PdPtGeSi (space group Pm) by PET-OMat-S (machine-learned potential) -> lowest Γ-point phonon frequency excluding acoustic modes (imaginary reported as negative) 47.59 cm⁻¹
copper(II) sulphide (space group P42/mmc, #131), 20 GPa by DFT (LDA) -> lowest Γ-point phonon frequency excluding acoustic modes (imaginary reported as negative) 105.7 cm⁻¹
SnSiC2 (space group P3m1) by HSE06@PBE -> computed band-gap energy 1.56 eV
clinoenstatite-type magnesium metagermanate by DFT-PBE -> unit cell dimension a 9.719 angstrom, b lattice parameter 9.054 angstrom, c lattice constant 5.228 angstrom, mass density 4.265 g cm⁻³, nearest-neighbor distance averaged over all atoms 1.820 angstrom, lattice parameter β (conventional cell) 101.1 ° [lab value: a = 9.604, b = 8.937, c = 5.16 Å (298 K, X-ray powder diffraction, on the paper's own axes); MgGeO3 (ilmenite, R-3): density 4.97 g/cm³]
MgSr2Ge2O7 (space group P-421m, #113), +0.5% [001] uniaxial strain by PET-MAD-S 1.6 (machine-learned potential) -> total energy per atom referenced to zero strain 0.124 meV/atom, stress along the uniaxial loading direction (positive for tension) 0.550 GPa
Cr2KO4 (space group Pnma, #62) by DFT-r2SCAN -> net magnetic moment μ 0.71 Bohr magnetons per atom
ordered Cd0.25Zn0.75Se0.125S0.625Te0.25 (space group Cmm2, #35), (001) biaxial strain, ε∥ = +2%, ε⊥ = 0 by DFT-PBE -> total energy per atom referenced to zero strain 6.378 meV/atom, average of the two in-plane principal stresses (tension taken as positive) 2.224 GPa
Ni7PtSi8 (space group Cm, #8), +3% axial strain along [010] at fixed cross-section by DFT-PBE -> density of states within about 0.4 eV of the Fermi energy 0.306 states/eV per atom, stress along the uniaxial loading direction (positive for tension) 6.064 GPa
wurtzite zinc monoxide (space group P63mc, #186) by DFT (LDA) (remark: doubtful) -> mean high-frequency relative permittivity 5.337 [lab value: electronic permittivity 3.75 (wurtzite)]
HgTi2C2 (space group P4mm, #99), -0.75% [110] uniaxial strain by DFT-PBE -> mean ε_trans 0.151 %
Sc2LaN3 (space group P-3m1, #164) by MACE-MPA-0 (machine-learned potential) -> G_VRH 106.7 GPa, Young's modulus (Voigt–Reuss–Hill average) 263.4 GPa, elastic constant C11 290.1 GPa, elastic constant C12 88.26 GPa, elastic constant C13 96.49 GPa, elastic constant C33 355.0 GPa
gold (space group Fm-3m, #225) by DFT-PBEsol -> mass density 18.94 g cm⁻³, unit cell dimension a 4.103 angstrom [lab value: density 19.32 g/cm³ (cast), a = 4.078 Å (fcc, 298 K)]
CuMo (space group P4/nmm, #129) by WC -> density of states within about 0.2 eV of the Fermi energy 0.619 states/eV per atom, mean Fermi speed 4.091 10⁵ m/s
AgBaAs (space group P63/mmc, #194) by DFT-PBE -> mass density 6.254 g cm⁻³, nearest-neighbor distance averaged over all atoms 2.963 angstrom, unit cell dimension a 4.654 angstrom, c lattice constant 9.062 angstrom, average of the 12 shortest interatomic distances from the Ba site 3.515 angstrom [lab value: a = 4.613, c = 8.896 Å (diffraction)]
CdI2-type magnesium dibromide, (0001) in-plane biaxial strain of +0.5% by DFT (LDA) (remark: doubtful; without LO-TO splitting) -> top zone-centre optical mode 313 cm⁻¹
Co3Fe5 (space group C2/m, #12), (001) biaxial strain, ε∥ = +2.4%, ε⊥ = 0 by DFT-PBEsol -> computed band-gap energy 0.00 eV
CSi5 (space group P3m1) by revPBE (remark: doubtful: it includes the strain energy of another functional's geometry) -> heat of formation 0.28 eV per atom
ordered InSe0.5S0.5, isolated sheet, uniaxially strained in-plane by +4%, normal to a shortest lattice vector by DFT-PBEsol (remark: doubtful) -> hole conductivity effective mass (directional harmonic mean) 2.569 m0
ordered Ta0.5Nb0.5C (space group P-6m2, #187), (10-10) in-plane biaxial strain of -1.2% by DFT-PBE -> average volume per atom 11.3 Å3/atom
ordered ZnSe0.5Te0.5 (space group R3m, #160), (0001) biaxial strain, ε∥ = -3%, ε⊥ = 0 by DFT-PBEsol -> total energy per atom referenced to zero strain 22.09 meV/atom, average of the two in-plane principal stresses (tension taken as positive) -4.698 GPa
MnHfSr2O6 (space group P4/mmm, #123), (001) in-plane biaxial strain of -2.4% by PET-OMat-S (machine-learned potential) (remark: not the ground state) -> total energy per atom referenced to zero strain 16.68 meV/atom, average of the two in-plane principal stresses (tension taken as positive) -8.963 GPa
Ca2ZrHfO6 (space group P4/mmm) by MACE-MPA-0 (machine-learned potential) -> average volume per atom 14.1 Å3/atom
AuPtFeCr (space group Pmm2, #25) by DFT-PBEsol -> average volume per atom 14.2 Å3/atom
ordered PbS0.5Se0.5 (space group P3m1, #156) by PET-OMAD-S (machine-learned potential) -> elastic constant C11 47.34 GPa, elastic constant C12 55.54 GPa, elastic constant C13 6.99 GPa, elastic constant C33 84.03 GPa, elastic constant C44 12.66 GPa